DFT results

[PBE] (100) BaCuCoAs2 surface [I-4m2], 8.3 Å thick film: WF = 3.69 eV
[PBEsol] Ga8As7Sb [Cm], indium substitutional on gallium (In(Ga)) (site 4 of 8), 1 in every 24 substituted: substitution energy E_sub = 0.26 eV
[PBE] CdSnO3 [R32], Bi substituting for Sn, 1 in 6 (remark: doubtful): M_tot per cell = 0.096 μ_B, largest local spin magnetic moment μ_spin = 0.015 μ_B
[PBEsol] TiSn2SiO8 [P3m1] (remark: doubtful): directionally averaged hole effective mass (harmonic mean) = 3.106 m_e
[LDA] (100) GeSiO4 surface [Pmn2_1], 5.6 Å thick film: calculated direct band gap = 2.799 eV
[RPBE] Mg3Cd, (111)-oriented film, thickness ≈ 13 Å, Sn substituted for the outermost Cd (remark: doubtful): density of electronic states g(E) within roughly 0.2 eV on either side of the Fermi level = 0.374 states/eV per atom
[PET-OMat-S (machine-learned potential)] (010) InGaPAs surface [Cm], 8.3 Å thick film: E_surf = 0.53 J m-2
[HSE06@PBE] orthorhombic GeS [Pnma], sheet, 3 layers: VBM depth below vacuum = 5.23 eV; vs experiment: GeS (orthorhombic layered, Pnma): ionisation energy 5.74 eV (XPS)